Calculated properties

At the r²SCAN+D3(BJ) level, C23H6F10O2S2 (P-1) (external pressure of 1 GPa) (remark: doubtful: the cell isn't fully relaxed) shows a mean atomic volume of 10.7 A^3/atom. When C23H6F10O2S2 (P-1) at ambient pressure is measured, the volume is 12.06 Å³/atom (293 K, diffraction). At the PET-OMat-S+D3(BJ) (machine-learned potential) level, double perovskite Ba2MgUO6 ((111) in-plane biaxial strain of +3%) shows a mean atomic volume of 15.5 A^3/atom. At the HSE06+D3 level, Xe (Fm-3m) (at 4.5 GPa) shows a mean atomic volume of 42.0 A^3/atom. According to vdW-DF2, Pt2Co3Ni2Al7 (P2/m) (remark: doubtful) has a mean atomic volume of 13.4 A^3/atom.